Computed values

PET-OMat-S+D3(BJ) (machine-learned potential) run on InGaSb2 [P3m1, no. 156] (remark: without LO-TO splitting) finished: top zone-centre optical mode = 200 1/cm
r2SCAN+rVV10 run on K2TaNbO6 [R3m, no. 160], zirconium substituting for niobium (Zr_Nb), 1 in every 4 substituted (remark: doubtful) finished: net spin magnetization integrated over the cell = 0.333 μB, maximum site-projected spin moment = 0.032 μB
GGA-PBEsol run on ScGaAlN3 [Imm2, no. 44] finished: calculated energy band gap = 1.58 eV
GGA-PBEsol run on Fe3Co [Cmmm], (010) surface, 4.0 Å film finished: spin polarization P close to the Fermi level = -55.55 %, maximum site-projected spin moment = 2.681 μB
GGA-PBE run on FeCoB [Fmmm, no. 69] finished: unit-cell edge length a = 4.186 Å, b = 7.031 Å, c-axis lattice parameter = 7.206 Å, density ρ = 7.866 g/cm^3, average nearest-neighbor distance ⟨dNN⟩ = 2.131 Å, shortest interatomic distance d_min = 2.093 Å
rigid-ion Morse (force field) run on SnSiO4(110) slab [I41/amd, no. 141], 4.6 Å slab finished: specific surface energy = 2.10 J m-2
GGA-PBEsol run on Sc3AlN4 [R-3m, no. 166], neutral scandium vacancy (V_Sc) (site 1 of 2), 32-site supercell (remark: doubtful: the moment doesn't fit the electron count, so bands are partly filled on this k-mesh) finished: net spin magnetization integrated over the cell = 0.502 μB, maximum site-projected spin moment = 0.057 μB
HSE run on B-type scandium sesquioxide, neutral oxygen vacancy (V_O) (site 4 of 5), 30-site supercell finished: calculated largest gap near EF = 2.935 eV, calculated energy separation between the highest filled and lowest empty states = 1.960 eV [observed: undoped Sc2O3 (cubic, Ia-3): band gap 6.0 eV]
PBE+D3(BJ) run on BaSrAl4Ga4 [C2/m, no. 12] (remark: doubtful: it includes the strain energy of another functional's geometry) finished: formation energy per atom = -0.38 eV/atom
r2SCAN+rVV10 run on IrPd2NiGe2(001) slab [P-4m2, no. 115], 19.1 Å slab (remark: doubtful: it includes the strain energy of another functional's geometry) finished: specific surface energy = 1.63 J m-2
PET-OMat-S (machine-learned potential) run on WGeSi [I4mm, no. 107] finished: V/N = 14.5 Å3/atom
GGA-PBE run on As4Se3S3, ultrathin sheet (remark: doubtful) finished: electron affinity = 3.83 eV
GGA-PBE run on titanium(IV) oxide-II(001) slab, 4.9 Å slab finished: IP = 6.99 eV [observed: TiO2 (P42/mnm): ionisation energy 7.57 eV (single crystal, (001) face, UPS work function plus XPS valence-band edge)]
HSE run on Pb2SSe(11-20) slab [R-3m, no. 166], 4.3 Å slab finished: IP = 5.31 eV
GGA-PBEsol run on In3AsSb2 [I-4m2, no. 119], neutral interstitial antimony (Sb_i), 30-atom cell, μi = μi(pure element) finished: energy of formation = 1.98 eV
GGA-PBEsol run on Sr2CuO4, (001)-oriented slab, around 12 Å in thickness, indices relative to the ordered structure's axes, outermost Sr exchanged for Ca finished: spin polarization P close to the Fermi level = -13.37 %, maximum site-projected spin moment = 0.035 μB
r²SCAN run on In5N2P3 [Cm, no. 8], lead substituting for indium (Pb_In) (site 4 of 5), 1 in every 15 substituted finished: unit-cell edge length a = 6.806 Å, b = 3.930 Å, c-axis lattice parameter = 16.41 Å, average nearest-neighbor distance at the doped site = 2.222 Å, atomic volume change ΔΩ/Ω0 = 1.288 %
GGA-PBEsol run on GaAlP2 [Pm, no. 6], neutral aluminum-on-phosphorus antisite (Al_P) (site 4 of 6), 24-atom cell, μi = μi(pure element) (remark: doubtful) finished: energy of formation = 3.64 eV
B3LYP run on GaAlSb2 [P3m1, no. 156] finished: calculated largest gap near EF = 1.355 eV, calculated energy separation between the highest filled and lowest empty states = 1.355 eV
LDA run on MoIr [P-6m2], (11-20) surface, 5.5 Å film finished: work function Φ = 4.81 eV
HSE run on Li3LaBi2, (10-10)-oriented slab, ~12 Å thick, outermost Li replaced by Cu (remark: doubtful: the step to a band edge, which was taken from another method's bands, may not hold here) finished: electron affinity = 4.26 eV
r²SCAN run on costibite CoSbS [Pmn21], (010) surface, 9.7 Å film (remark: doubtful) finished: N(E) within ~0.2 eV of EF = 0.243 states/eV per atom
PET-MAD-S 1.6 (machine-learned potential) run on Hf3Nb5N8 [Pmm2, no. 25], neutral nitrogen vacancy (V_N) (site 3 of 4), 32-atom cell, μi = μi(pure element) finished: energy of formation = 2.87 eV
HSEsol run on Al2NP(11-20) slab [P3m1, no. 156], 7.0 Å slab finished: calculated lowest direct bandgap = 2.332 eV